Formula  Space group  Case  Functional  Remark  Result  experiment
CoCuNi  C2, no. 5  (010) biaxial strain, ε<sub>∥</sub> = -4.5%, ε<sub>⊥</sub> = 0  MACE-MPA-0 (machine-learned potential)  -  elastic strain energy 71.70 meV/atom; direction-averaged in-plane stress σ<sub>ip</sub> (positive for tension) -26.01 GPa  -
ilmenite-type manganese metagermanate  -  uniaxially strained by -1.2% along [0001]  DFT-LDA  -  net magnetization 0.00 μB per atom  -
CInMn<sub>3</sub>  Pm-3m, no. 221  -  r2SCAN meta-GGA  -  net magnetization 1.75 μB per atom  -
wurtzite BeO  P63mc  -  revPBE+D3(BJ)  -  atomic volume 6.9 Å³ per atom  volume = 6.90 Å³/atom (diffraction)
Heusler compound CrRu<sub>2</sub>Si  -  -  DFT (PBEsol)  not the ground state  mean Fermi speed 1.290 10⁵ m/s; largest atomic spin magnetic moment 1.978 μ_B  -
LiF  Fm-3m  -  GLLB-SC  -  theoretical E<sub>g</sub> (direct) 15.18 eV  band gap = 13.6 eV (direct, at zone centre)
ordered HfS<sub>1.5</sub>Te<sub>0.5</sub>  P3m1, no. 156  with the lattice vectors of Mo<sub>2</sub>S<sub>3</sub>Te  DFT (PBEsol)  -  theoretical E<sub>g</sub> 0.00 eV  -
HfNb<sub>2</sub>O<sub>8</sub>W  Pmmm, no. 47  -  DFT (PBEsol)  -  mean density of states in a window of roughly ±0.4 eV centred on E<sub>F</sub> 0.476 states/eV per atom  -
ordered In<sub>0.5</sub>Ga<sub>0.5</sub>N  P3m1, no. 156  uniaxially strained by -0.5% along [0001]  PET-OMAD-S (machine-learned potential)  -  atomic volume 13.4 Å³ per atom  -
anti-Ruddlesden-Popper Ca<sub>4</sub>OSb<sub>2</sub>  -  (001) biaxial strain, ε = -0.8%  DFT (PBEsol)  doubtful  average ε<sub>∞</sub> 10.15; static refractive index n(0) averaged over directions 3.186  -
bismuth niobate  Cmmm, no. 65  -  r2SCAN meta-GGA  -  lattice parameter a 7.180 Å; b lattice parameter 7.290 Å; lattice constant c 3.242 Å; theoretical density 7.161 g cm⁻³; mean nearest-neighbor separation 2.040 Å  BiNbO4 (phase not stated): density = 7.297 g/cm³ (from XRD lattice parameters)
Cl<sub>2</sub>N<sub>2</sub>SnZr  -  2D slab, +2% in-plane biaxial strain  DFT (PBEsol)  -  theoretical E<sub>g</sub> (direct) 1.516 eV  -
half-Heusler GeHfPt  -  -  DFT (PBE)  -  bulk elastic modulus 150 GPa  -
Al<sub>3</sub>CuNi  P3m1, no. 156  -  DFT (PBEsol)  -  lattice parameter a 4.062 Å; lattice constant c 4.885 Å; theoretical density 4.833 g cm⁻³; mean nearest-neighbor separation 2.425 Å  -
B2 AuZn  Pm-3m  +4.5% shear strain between [001] and [110]  r2SCAN meta-GGA  -  lowest Γ-point phonon frequency excluding acoustic modes (imaginary reported as negative) 118.1 1/cm  -
Be<sub>2</sub>BiBr  P3m1, no. 156  with the lattice vectors of Be<sub>2</sub>BiI  PBE+D3(BJ)  -  mean density of states in a window of roughly ±0.2 eV centred on E<sub>F</sub> 0.142 states/eV per atom  -